L1₂-ordered Pt3Ag: theory against experiment

Lattice constant a: calculated: DFT-PBEsol 3.939 Å; DFT-r2SCAN 3.971 Å; DFT-PBE 3.997 Å | experiment: 3.89 Å (L1_2); 3.88 Å (γ, L1_2 (AuCu3 type), composition approximate)
Volume: calculated: DFT-PBEsol 15.28 Å³/atom; TPSS 15.61 Å³/atom; vdW-DF-cx 15.47 Å³/atom; SevenNet-l3i5 (machine-learned potential) 16.1 Å³/atom; optB88-vdW 16.17 Å³/atom; SCAN 15.17 Å³/atom; DFT-r2SCAN 15.62 Å³/atom; DFT (LDA) 14.92 Å³/atom; LAK 16.64 Å³/atom; DFT-HSE06 15.53 Å³/atom; PW91 16.04 Å³/atom; optB86b-vdW 15.65 Å³/atom; DFT-PBE 15.95 Å³/atom; PET-MAD-S 1.6 (machine-learned potential) 15.67 Å³/atom | experiment: 14.83 Å³/atom (diffraction)